Simulation summary

At the PET-MAD-S 1.6 (machine-learned potential) level, In$_{2}$GaAs$_{2}$Sb [P3m1, No. 156] (+1.6% uniaxial strain along [0001]) shows a volume of 28.9 Å³/atom.
At the optB86b-vdW level, In$_{3}$BP$_{3}$As [Amm2, No. 38] shows a volume of 22.7 Å³/atom.
According to PBEsol, Na$_{2}$MnSnS$_{4}$ [I-4, No. 82] (+1% biaxial strain in the (001) plane) (remark: doubtful: it relaxed to a cell whose proportions differ from the given one's by over 8%) has a volume of 24.6 Å³/atom.
According to PET-OMat-S (machine-learned potential), Li$_{2}$RbPS$_{4}$ [I-42m, No. 121] has a volume of 23.0 Å³/atom.
According to MACE-MPA-0 (machine-learned potential), Sc$_{4}$SnC$_{2}$Se [P-6m2, No. 187] has a volume of 17.4 Å³/atom.
At the r²SCAN level, Ti8CO [Fm-3m] shows a volume of 14.6 Å³/atom.
At the r2SCAN+D3(BJ) level, MgSiAs2 [Pna21] shows a volume of 23.1 Å³/atom.
According to LDA, ordered Cd$_{0.75}$Zn$_{0.25}$S$_{0.125}$Se$_{0.875}$ [P3m1, No. 156] (+4.5% biaxial strain in the (0001) plane) has a volume of 26.8 Å³/atom.
At the AM05 level, YAgOSe [R-3m, No. 166] shows a volume of 18.1 Å³/atom.
According to PBEsol, GaBP$_{2}$ [R3m, No. 160] (+1.5% biaxial strain in the (10-10) plane) has a volume of 16.0 Å³/atom.
At the vdW-DF2 level, zircon-type ScVO$_{4}$ [I4$_{1}$/amd, No. 141] shows a volume of 12.5 Å³/atom. Experimentally, it has a volume of 11.72 Å³/atom (diffraction).
According to PBEsol, LuIn2S4 [Imma] has a volume of 24.0 Å³/atom.
At the PBEsol+U+D3 level, LuAuO2 [P63/mmc] shows a volume of 15.3 Å³/atom.
At the PBEsol level, IrSi$_{2}$ [Cmce, No. 64] shows a volume of 14.6 Å³/atom.
According to LDA, Si5Ge3 [P-43m] has a volume of 20.6 Å³/atom.
At the LDA level, SnGe$_{5}$ [Imm2, No. 44] (+4.5% biaxial strain in the (010) plane) shows a volume of 25.3 Å³/atom.
At the r2SCAN+rVV10 level, Ba2 La1 O6 Ru1 [P-1, no. 2] (remark: not the ground state) shows a volume of 15.5 Å³/atom. Experiment gives Ba2 La1 O6 Ru1 (P-1) a volume of 15.59 Å³/atom (diffraction).
According to PET-OMAD-S (machine-learned potential), AlB$_{4}$P$_{4}$Sb [I-4, No. 82] has a volume of 14.2 Å³/atom.
According to rSCAN, MgZn2O3 [I-4m2] (at 5 GPa) has a volume of 11.4 Å³/atom.
At the r²SCAN level, Ga$_{2}$AlP$_{3}$ [I-4m2, No. 119] shows a volume of 20.3 Å³/atom.
At the PET-OMAD-S (machine-learned potential) level, In$_{2}$Ga$_{2}$NAs$_{3}$ [Cm, No. 8] shows a volume of 21.8 Å³/atom.
At the MS-B86bl level, Ta$_{2}$HfSi$_{6}$ [C222, No. 21] shows a volume of 14.9 Å³/atom.
According to vdW-DF3-opt2, ordered Ge$_{0.75}$Si$_{0.25}$ [Pmma, No. 51] has a volume of 22.3 Å³/atom.
According to PBEsol, MoW$_{2}$RuCN [Imm2, No. 44] has a volume of 11.8 Å³/atom.